Computed values

[r2SCAN] (10-11) N₃RuTa₄ surface (space group P-6m2, No. 187): surface energy = 2.77 J/m²
[r2SCAN] Al₄MnNi₃ (space group P4/mmm, No. 123): shear modulus = 80 GPa, Young's modulus = 201 GPa
[r2SCAN] C₄Sn₃Ta₂Ti₄ (space group R3m, No. 160): shear modulus = 107 GPa, Young's modulus = 262 GPa
[r2SCAN] (031) BMg₂O₆Ta surface (space group Pnma, No. 62): surface energy = 1.27 J/m²
[r2SCAN+rVV10] BaBeTe₂ (space group I4/mcm, No. 140): magnetic moment = 0.00 μB per atom
[HSE06] Ba₂Br₂CsH₅Na₂ (space group I4/mmm, No. 139): computed band gap = 4.35 eV
[HSE06] InPS₄ (space group I-4, No. 82): computed least direct gap = 3.68 eV, computed band gap with spin-orbit coupling = 3.58 eV, density = 2.98 g/cm³, energy above competing phases = -16 meV/atom; vs lab value: band gap 3.44 eV, density 3.16 g/cm³ (tetragonal)
[r2SCAN] (010) NbSi₄Zr₄ surface (space group Pnma, No. 62): work function = 4.85 eV
[r2SCAN] GaMoW₂ (space group P4/nmm, No. 129): volume = 15.5 Å³ per atom
[r2SCAN] RbTi5O8 (space group C2/m) (remark: the magnetic order is undecided): largest atomic moment = 0.56 μB, magnetisation = 0.07 T, lead of parallel spins over the best other order = 0.0 meV per magnetic atom
[HSE06] Cu₂LiPS₄ (space group Pmn2₁, No. 31): volume = 18.3 Å³ per atom
[r2SCAN+U] V2SiO4 (space group Fd-3m), neutral V vacancy: change of the net moment by a vacancy = 1.02 μB